At the r2SCAN meta-GGA level, a neutral Hf-site vacancy (site 1 of 2) in Hf2TaNb3N6 (P3m1) (48-atom simulation cell, with respect to the elemental phases) shows a defect formation enthalpy ΔHf of 2.43 eV.
At the HSEsol+SOC level, Hf3Zr2C2N3 (C2/m) shows an average DOS within approximately ±0.4 eV of the Fermi level of 0.188 states/eV per atom.
According to r2SCAN meta-GGA, Au3Ag4(010) (Immm) (10.2 Å thick film) has a mean nearest-neighbor separation of 2.873 Å, a vertical distance between the film's topmost and bottommost nuclei of 8.182 Å and a minimum interatomic distance of 2.860 Å.
According to r2SCAN meta-GGA, Ta4InC3 (P63/mmc) has a unit-cell parameter a of 3.150 Å and a length of lattice vector c of 24.88 Å.
According to DFT (PBEsol), substitutional Ba on the Sr site (12-fold site) in Sr2Mg5Si3 (Cmm2) (substitution level 1/6) has an average DOS within approximately ±0.4 eV of the Fermi level of 0.314 states/eV per atom.
At the WC level, substitutional S on the O site (5-fold site) in Ruddlesden–Popper Li2SrTa2O7 (I4/mmm) (substitution level 1/14) shows a calculated widest DOS gap near the Fermi level EF of 1.756 eV and a calculated energy gap between occupied and unoccupied states of 1.756 eV. When undoped Li2SrTa2O7 (I4/mmm) is measured, the band gap is 3.9 eV (powder, diffuse reflectance).
At the HSE06 hybrid DFT level, a neutral Mg antisite on the Nb site in MgNbRuIr (F-43m) (calculated in a cell of 32 atoms) shows a calculated energy gap between occupied and unoccupied states of 0.000 eV.
At the SOGGA level, CaCu2O3 (Pmmn) shows an average DOS within approximately ±0.4 eV of the Fermi level of 0.283 states/eV per atom.
At the HSE06 hybrid DFT level, clinopyroxene SrCoGe2O6(001) (7.9 Å thick film) shows a surface formation energy of 0.80 J m⁻².
According to r2SCAN+rVV10, Mo3Ru2Ni(11-20) (P-6m2) (5.4 Å thick film) has an average DOS within approximately ±0.2 eV of the Fermi level of 1.107 states/eV per atom.
According to rVV10, a neutral Se-site vacancy (site 3 of 4) in In3GaSe4 (R3m) (32-atom simulation cell, with respect to the elemental phases) has a defect formation enthalpy ΔHf of 2.49 eV.
According to DFT (PBEsol), a (101) film of Ta4FeRh (about 8 Å thick, with Mn for the outermost Fe) has a mean nearest-neighbor separation of 2.486 Å, a thickness t measured between outermost atomic centres of 6.295 Å and a separation between a replacement atom and the closest atom in the rest of the thin film of 2.336 Å.
According to HISS, WP2 (Cmc21) has a calculated band gap Eg of 0.00 eV. As measured, it has a band gap of 0 eV (a metal, no gap).
According to DFT (PBEsol), a neutral Se-site vacancy (next to 5 Pb and 1 Sn) in Pb5Sn2Se7 (P-1) (28-atom simulation cell, with respect to the elemental phases) has a defect formation enthalpy ΔHf of 2.18 eV.
According to HSE06 hybrid DFT, Ti2TaNbC3 (R3m) has an average DOS within approximately ±0.2 eV of the Fermi level of 0.422 states/eV per atom.
According to r2SCANh, Hf substituting for V in B-V2O5 (C2/c) (25% Hf) has a calculated energy gap between occupied and unoccupied states of 1.658 eV, a total spin moment per cell of 1 μ_B and a maximum site-projected spin moment of 0.517 μ_B.